{"compound": "layered hexagonal scandium nitride", "method": "DFT (PBE)", "lowest optical phonon at the zone centre (negative if imaginary) [cm⁻¹]": 226.3}
{"compound": "Si₂C₃", "space_group": "R3m", "method": "rev-vdW-DF2", "formation energy [eV per atom]": 0.48}
{"compound": "Ti8CN3", "space_group": "P2/m", "system": "at 9 GPa", "method": "DFT (PBEsol)", "density of states within about 0.4 eV of the Fermi level [states/eV per atom]": 0.517}
{"compound": "Hf4AlC3", "space_group": "P63/mmc", "method": "PET-OMAD-S (machine-learned potential)", "bulk modulus [GPa]": 160}
{"compound": "InGaO3", "space_group": "Cm", "method": "HSE06@PBE", "calculated band gap [eV]": 2.51, "experiment": "InGaO3 (β-Ga2O3 type, C2/m): band gap = 3.3 eV (approximate)"}
{"compound": "InBN₂", "space_group": "P-6m2", "method": "rev-vdW-DF2", "volume [Å³ per atom]": 14.5}
{"compound": "Sn₂SiGe₃", "space_group": "P3m1", "system": "+1% biaxial strain in the (0001) plane", "method": "DFT-LDA", "volume [Å³ per atom]": 25.3}
{"compound": "SnSiGe₂", "space_group": "Cm", "system": "+2% uniaxial strain along [100]", "method": "DFT-LDA", "lattice constant a [Å]": 21.57, "lattice constant b [Å]": 4.075, "lattice constant c [Å]": 7.056, "density [g/cm³]": 4.993, "mean distance to the nearest neighbour [Å]": 2.454, "shortest distance from Sn to its first shell of neighbours [Å]": 2.570}
{"compound": "HfZr₃O₈", "space_group": "Amm2", "system": "+0.75% biaxial strain in the (001) plane", "method": "DFT-LDA", "remark": "doubtful: it includes the strain energy of another functional's geometry", "energy relative to the unstrained cell [meV/atom]": 13.89}
{"compound": "α-CsPbI3", "space_group": "Pm-3m", "system": "at 2 GPa", "method": "DFT (PBE)", "volume [Å³ per atom]": 47.2, "experiment": "CsPbI3 (Pnma) at ambient pressure: volume = 44.51 Å³/atom (295 K, diffraction)"}
{"compound": "ZrW₂MoN₄", "space_group": "P2/m", "method": "DFT (PBEsol)", "shortest distance from Zr to its first shell of neighbours [Å]": 2.237, "longest distance from Zr to its first shell of neighbours [Å]": 2.251}
{"compound": "RbVCrO₆", "space_group": "Imma", "system": "at 6 GPa", "method": "r²SCAN+rVV10", "hole mass (harmonic mean over directions) [m_e]": 0.893}
{"compound": "Co₅Ag₆Cu", "space_group": "P3m1", "method": "MACE-MPA-0 (machine-learned potential)", "lowest optical phonon at the zone centre (negative if imaginary) [cm⁻¹]": 18.70}
{"compound": "Re₂S₃Te", "space_group": "P3m1", "method": "PBE+D3(BJ)", "volume [Å³ per atom]": 18.6}
{"compound": "SiGe₅N₈", "space_group": "I-4", "system": "+1.5% biaxial strain in the (001) plane, other dimensions held", "method": "DFT (PBE)", "electron effective mass [electron masses]": 0.23}
{"compound": "Hf₈C₅", "space_group": "R-3m", "system": "+1% biaxial strain in the (0001) plane", "method": "DFT (PBEsol)", "density of states within about 0.4 eV of the Fermi level [states/eV per atom]": 0.406, "energy relative to the unstrained cell [meV/atom]": 3.469, "mean in-plane stress, positive in tension [GPa]": 3.993}